{"formula": "zinc-blende gallium phosphide", "case": "ε_[110] = +2%, uniaxial", "xc": "PBE0@PBE", "computed energy band gap [eV]": 2.7, "experimental value": "GaP (F-43m): band gap 2.24 eV (p-type)"}
{"formula": "HfZrTi2N4", "sg": "R3m", "xc": "PET-OMAD-S (machine-learned potential)", "elastic constant C44 [GPa]": 185.8}
{"formula": "3R-molybdenum ditelluride", "xc": "GW (G0W0@PBE)", "computed energy band gap [eV]": 1.0, "experimental value": "MoTe2 (P63/mmc): band gap 1.0 eV (indirect, bulk)"}
{"formula": "ZrSe2", "sg": "I41/amd", "xc": "GFN1-xTB (tight binding)", "ΔE (vs. P21/c phase) [meV/atom]": 4.49}
{"formula": "Bi3SbSe6", "sg": "R3m", "xc": "PBE+D3(BJ)", "formation enthalpy [eV per atom]": -0.4}
{"formula": "tin triphosphide", "sg": "R-3m", "case": "under 4 GPa pressure", "xc": "PBE", "atomic volume [A^3/atom]": 20, "experimental value": "SnP3 (R-3m) at ambient pressure: volume 20.65 Å³/atom (diffraction)"}
{"formula": "dicobalt silicide", "sg": "Fm-3m", "xc": "RPBE", "density of electronic states g(E) within roughly 0.2 eV on either side of the Fermi level [states/eV per atom]": 1.434, "mean magnitude of the group velocity on the Fermi surface [10⁵ m/s]": 2.790, "spin polarization around the Fermi energy [%]": -54.38, "maximum site-projected spin moment [μ_B]": 0.436}
{"formula": "TaVO5", "sg": "P2_1/m", "case": "uniaxial ε_[100] = +1%, ε_⊥ = 0", "xc": "PET-OMat-S (machine-learned potential)", "energy relative to the unstrained structure [meV/atom]": 0.699, "uniaxial stress (tension positive) [GPa]": 1.571}
{"formula": "CdI2-type magnesium iodide", "sg": "P-3m1", "xc": "LDA", "atomic volume [A^3/atom]": 32, "experimental value": "volume 34.18 Å³/atom (150 K, diffraction)"}
{"formula": "WNbSi2", "sg": "Immm", "xc": "PET-OMat-S (machine-learned potential)", "remark": "without LO-TO splitting", "maximum zone-center phonon frequency (no LO-TO splitting) [cm⁻¹]": 387}
{"formula": "NbSnS4", "case": "two-dimensional structure", "xc": "PW91+SOC", "remark": "doubtful: it includes the strain energy of another functional's geometry", "formation enthalpy [eV per atom]": -0.5}
{"formula": "hafnium titanate", "sg": "P2_1/c", "xc": "PBE", "crystallographic density D_x [g cm⁻³]": 6.887, "avg. NN distance r_NN [angstrom]": 1.986, "cell parameter a [angstrom]": 5.651, "unit-cell edge length b [angstrom]": 4.768, "lattice constant c [angstrom]": 5.667, "cell angle beta (conventional cell) [degrees]": 113.5, "experimental value": "HfTiO4 (Pbcn): density 7.21 g/cm³"}
{"formula": "ZrSi3O8", "sg": "P3", "case": "ε_[0001] = -0.8%, uniaxial", "xc": "HSE06@PBE", "computed energy band gap [eV]": 6.9}
{"formula": "Dy2Co7In16", "sg": "Cmmm", "xc": "PBE", "cell parameter a [angstrom]": 12.00, "unit-cell edge length b [angstrom]": 19.72, "lattice constant c [angstrom]": 4.300}
{"formula": "rock-salt indium nitride", "sg": "Fm-3m", "xc": "TPSS", "remark": "without LO-TO splitting", "maximum zone-center phonon frequency (no LO-TO splitting) [cm⁻¹]": 289, "experimental value": "InN (F-43m): highest zone-centre phonon 457 cm⁻¹ (film, Raman scattering)"}
{"formula": "MgCdZn4O6", "sg": "P2/m", "case": "+0.8% (001) biaxial strain", "xc": "r2SCAN", "cell parameter a [angstrom]": 5.400, "unit-cell edge length b [angstrom]": 3.093, "lattice constant c [angstrom]": 7.471, "crystallographic density D_x [g cm⁻³]": 6.577, "avg. NN distance r_NN [angstrom]": 2.142, "minimum first-shell coordination distance d_min of Mg [angstrom]": 2.161}